## ZrCu2Cd (Fm-3m)
PBEsol results
volume per atom: 15.7 Å³ per atom

## Y2CoGe (Amm2)
HSE06 results
volume per atom: 21.4 Å³ per atom

## InSnSb (P3m1), -0.75% uniaxial strain along [0001]
HSEsol+SOC results
volume per atom: 28.1 Å³ per atom

## ZrCo3B (Pm-3m)
HISS results
volume per atom: 10.9 Å³ per atom

## YbCo2 (I4_1/amd)
PBEsol results
remark: doubtful
volume per atom: 14.3 Å³ per atom
experimental value: YbCo2 (Fd-3m): volume = 15.04 Å³/atom (diffraction)

## WMoRu2 (I4/mmm)
LAK results
volume per atom: 15.2 Å³ per atom

## MgZn2O3 (P3m1)
LDA results
volume per atom: 11.3 Å³ per atom

## Na2AgCl3 (Immm), (001) biaxial strain, ε = +2%
r²SCAN+rVV10 results
volume per atom: 21.7 Å³ per atom

## Sc2TaZn6 (P6/mmm)
PBEsol results
volume per atom: 15.9 Å³ per atom

## Mo2TiTe6 (R-3)
r²SCAN+rVV10 results
volume per atom: 26.3 Å³ per atom

## Hf6CuAg5 (Cmm2)
PET-OMat-S (machine-learned potential) results
volume per atom: 19.2 Å³ per atom

## aluminum phosphate (P2/c)
CHGNet 0.3.0 (machine-learned potential) results
volume per atom: 8.1 Å³ per atom
experimental value: AlPO4 (P3121): volume = 12.89 Å³/atom (diffraction)

## In2Ga2AlSb5 (R3m)
PET-OMAD-S (machine-learned potential) results
volume per atom: 31.0 Å³ per atom

## CSi5 (Imm2)
PBEsol results
volume per atom: 16.2 Å³ per atom

## zirconium germanate (I4_1/amd), (001) biaxial strain, ε = -0.5%
optPBE-vdW results
volume per atom: 12.1 Å³ per atom
experimental value: unstrained ZrGeO4 (I41/a): volume = 10.41 Å³/atom (diffraction)

## Cs2SnCl5Br (I4mm)
PET-OMat-S+D3(BJ) (machine-learned potential) results
volume per atom: 32.5 Å³ per atom

## LaPtSiN (P4/nmm)
PET-OMat-S (machine-learned potential) results
volume per atom: 16.9 Å³ per atom

## In2Al2P3As (P-4m2), +3% uniaxial strain along [110]
PBEsol+D3(BJ) results
volume per atom: 23.0 Å³ per atom

## BaPd2Zn2 (Fmmm)
HSE06 results
volume per atom: 21.7 Å³ per atom

## CoAu3 (R-3m)
EAM (force field) results
volume per atom: 15.6 Å³ per atom

## Na2Li2SnO4 (C2/m)
PBEsol results
volume per atom: 11.9 Å³ per atom

## CuTiP2 (P4/nmm)
PBEsol results
volume per atom: 13.2 Å³ per atom

## TiV2SiC4 (P3m1)
HSE06 results
volume per atom: 11.3 Å³ per atom

## MgPt5 (Cmmm), uniaxial [100] strain of +1.5%
PBEsol results
volume per atom: 15.0 Å³ per atom

## PNO2F6 (Cmmm)
r²SCAN+D3(BJ) results
remark: doubtful: two programs disagree under rVV10
volume per atom: 11.6 Å³ per atom

## BaSr2FeO5 (Immm)
PET-OMat-S (machine-learned potential) results
volume per atom: 15.4 Å³ per atom

## rhenium nitride tetrachloride (I4), at a pressure of 4 GPa
LDA results
volume per atom: 18.3 Å³ per atom

## LiCuO (I4/mmm)
PET-OMAD-S (machine-learned potential) results
volume per atom: 11.1 Å³ per atom
experimental value: volume = 11.50 Å³/atom (diffraction)

## Zr2S (P6_3/mmc), uniaxial [0001] strain of -1.5%
HSE06 results
volume per atom: 20.0 Å³ per atom

## Au2Ag3In (P-6m2)
SevenNet-l3i5 (machine-learned potential) results
volume per atom: 18.9 Å³ per atom

## Ba3Sb2O8 (R-3m)
PET-OMat-S (machine-learned potential) results
volume per atom: 18.3 Å³ per atom

## La2Ni2GeSi (P-6m2)
HSE06 results
volume per atom: 20.9 Å³ per atom